barium metatitanate (#62) by r2SCAN → V/N 15.0 Å^3/atom [lab value: BaTiO3 (R3m): volume = 12.84 Å³/atom (diffraction)]
Ca9 O12 Sc2 (#164), (01-11) facet by r2SCAN → specific surface energy 0.81 J/m^2
Mo1 Nb3 S8 Tm1 (#194), (0001) facet by RPBE → RPBE ΔE_ads(*O) 0.13 eV, adsorption energy of CO calculated with the RPBE functional -0.74 eV, energy of adsorption of O minus that of CO using the Hammer–Hansen–Nørskov revised PBE (RPBE) functional 0.87 eV
Ca2Y2HfSi3O13 (P-1) by HSE06 → calculated VBM–CBM gap 6.69 eV
Al1 Bi1 Mn2 O8 Pb1 (#8) by r2SCAN+U+rVV10 → B0 94 GPa
Ba2 Bi1 O6 Zn1 (#225) by r2SCAN → formation enthalpy -1.90 eV atom⁻¹
Mg4HgS5 (I-4) by r2SCAN → modulus of rigidity (G) 20 GPa, Young's modulus E 53 GPa
Sr5Ag2Bi5 (C2/m) by r2SCAN+rVV10 → formation enthalpy -0.83 eV atom⁻¹
Al1 Ti2 W1 (#225), (100) facet by r2SCAN → specific surface energy 2.58 J/m^2
GdY17Ga6O36 (Cm) by HSE06 → calculated VBM–CBM gap 4.85 eV
Ru7 Ta6 (#2) by r2SCAN → V/N 15.7 Å^3/atom
Re1 Si4 W1 (#123) by r2SCAN → net magnetic moment μ 0.00 μB/atom
Hf2ZnN (Cmcm), (021) surface by r2SCAN → specific surface energy 2.18 J/m^2
Au2 Hg2 In1 Pd9 Sb2 (#38) by r2SCAN → B0 136 GPa
Co1 Ge1 Mo1 (#216), (110) facet by r2SCAN → specific surface energy 1.79 J/m^2
As3 K1 Sc4 Te2 (#166) by r2SCAN → modulus of rigidity (G) 38 GPa, Young's modulus E 94 GPa
Be1 Cu2 Si1 Te4 (#82) by r2SCAN+rVV10 → B0 62 GPa
N16 O24 Ti1 Zr23 (#25) by r2SCANh → net magnetic moment μ 0.00 μB/atom
Lu2 S4 Sr1 (#62) by HSE06 → calculated VBM–CBM gap 2.66 eV
Pd1 Te15 Zn15 (#25), (100) facet by r2SCAN → specific surface energy 0.28 J/m^2
Ag7 In7 Mn1 Se4 Te12 Zn1 (#1) by r2SCAN+rVV10 → formation enthalpy -0.39 eV atom⁻¹
SrMg30B42 (P-62m) by r2SCAN → formation enthalpy -0.14 eV atom⁻¹
C2 Re3 Tc1 (#187) by r2SCAN → volumetric mass density 16.40 g cm⁻³, energy relative to competing phases 69 meV per atom, cohesive energy 7.37 eV atom⁻¹, DOS at the Fermi level 0.43 per eV per atom
Mg1 Mn1 O3 (#148), ion: Cu, by: interstitial, directions: 1 by HSE06 (on a learned potential's structures, which DFT didn't relax again where its forces were small, with any size correction from that potential's own relaxations, and in HSE06's lattice) → HSE06-calculated migration energy Em of Cu_i along the easiest route 2.45 eV
Cs8 I6 Pd1 (#139) by r2SCAN+rVV10 → V/N 48.2 Å^3/atom
Ag1 In2 Li1 S4 (#121) by r2SCAN+rVV10 → calculated min. direct gap 1.48 eV
Ca7NiGa16Se16S16 (P2) by r2SCANh → formation enthalpy -1.16 eV atom⁻¹
Hg1 K2 (#194) by r2SCAN+rVV10 → net magnetic moment μ 0.00 μB/atom
La2O3 (P63mc) by HSE06 → calculated VBM–CBM gap 5.22 eV [lab value: La2O3 (P-3m1): band gap = 6.0 eV]
Hf2SnN MAX phase (P63/mmc), (20-23) surface by r2SCAN → specific surface energy 1.38 J/m^2
Sr20O8(AsO3)5(AsO4)3 (P1), (1-10) surface by r2SCAN → specific surface energy 0.53 J/m^2
Al4 Cd3 Se15 Zn7 (#1) by DD-r2SCANH with spin-orbit coupling → calculated VBM–CBM gap 3.10 eV